Benchmark for Ca4GaNbO8 (P21/c)

### Volume
| source | value | notes |
|---|---|---|
| r²SCAN | 13.37 Å³/atom | calculated |
| experiment | 13.39 Å³/atom | 298 K, diffraction |